First-principles data

Ga2Al4P3Sb3 [Pmm2] by HSE -> atomic volume 24.5 Å3/atom
hafnium antimonide Hf5Sb4 [I4/m] by MACE-MPA-0 (machine-learned potential) -> atomic volume 25.2 Å3/atom
GeSi2O6 [C222], -1.6% (001) biaxial strain by rigid-ion Morse (force field) -> atomic volume 14.7 Å3/atom
Cr-Ru-Ir compound CrRuIr2 [P4/mmm] by SCAN (remark: doubtful) -> atomic volume 13.2 Å3/atom
cadmium sulphide (CdS) [P3m1] by GGA-PBEsol -> atomic volume 24.7 Å3/atom [expt.: CdS (F-43m): volume 24.81 Å³/atom (diffraction)]
beryllia (BeO) [F-43m] by PET-MAD-S 1.6 (machine-learned potential) -> atomic volume 6.8 Å3/atom [expt.: BeO (P63mc): volume 6.90 Å³/atom (diffraction)]
Hf3B2N [P-3m1] by HSE -> atomic volume 13.1 Å3/atom
Cu2CdGeTe4 [Fmm2] by MACE-MPA-0 (machine-learned potential) -> atomic volume 29.9 Å3/atom
cadmium mercury sulfide Cd3HgS4 [Amm2], +1.5% (010) biaxial strain by HSE -> atomic volume 27.3 Å3/atom
magnesium tin zinc selenide Mg2SnZnSe4 [C2/m] by PET-OMat-S+D3(BJ) (machine-learned potential) -> atomic volume 21.4 Å3/atom
Ni-Cu compound Ni2Cu7 [Immm] by r²SCAN -> atomic volume 11.2 Å3/atom
InGa3As3Sb [P3m1] by PET-MAD-S 1.6 (machine-learned potential) -> atomic volume 25.8 Å3/atom
Ti3InN [Pm-3m], +1% biaxial strain in the (001) plane by GGA-PBEsol -> atomic volume 14.4 Å3/atom
Co-Fe-Pd-Ni compound CoFePdNi [P2/m] by GGA-PBEsol -> atomic volume 11.9 Å3/atom
Cd2Pb2Se3Te [P3m1] by r²SCAN -> atomic volume 35.5 Å3/atom
In4NP2As [I-42m] by PET-OMat-S (machine-learned potential) -> atomic volume 24.1 Å3/atom
KNaNb2O6 [Pmm2] by SCAN -> atomic volume 13.0 Å3/atom
ScGa5B2N8 [P3m1] by r²SCAN -> atomic volume 10.5 Å3/atom
calcium gold sulfide Ca4Au2S [P21/m] by GGA-PBEsol -> atomic volume 27.4 Å3/atom
Sr-In compound SrIn [R-3m], optimized from the CuPt prototype by r²SCAN -> atomic volume 36.6 Å3/atom
K2SnSeTe [P21/m], under uniaxial strain of +1.5% in the [010] direction by r²SCAN -> atomic volume 39.8 Å3/atom
CaLa2ZrO6 [R3] by MACE-MPA-0+D3(BJ) (machine-learned potential) -> atomic volume 15.1 Å3/atom
wurtzite indium(III) phosphide, -0.8% (10-10) biaxial strain by HSE -> atomic volume 25.4 Å3/atom [expt.: unstrained InP (F-43m): volume 25.41 Å³/atom (diffraction)]
Sr-Pd-Cu-Bi compound Sr2Pd3CuBi4 [P-4m2], under uniaxial strain of -0.8% in the [100] direction by r²SCAN -> atomic volume 25.4 Å3/atom